Calculated properties

[PBE] CdI2-type Br2Co: electronic dielectric constant = 5.94
[r2SCAN+D3] rhombohedral B4C (R-3m): longitudinal sound velocity = 14.0 km/s, transverse acoustic velocity = 8.70 km/s, Debye characteristic temperature = 1464 K [measured: longitudinal speed of sound 14500 m/s (ceramic, sintered), transverse speed of sound 8.9 km/s (polycrystal, ultrasonic), Debye temperature 1300 K (rhombohedral)]
[PBE0] hexagonal Mn5Si3 (P63/mcm): V/N = 13.4 Å3/atom [measured: volume 12.38 Å³/atom (diffraction)]
[r2SCAN+D4] YNiAl (P-62m): V/N = 17.9 Å3/atom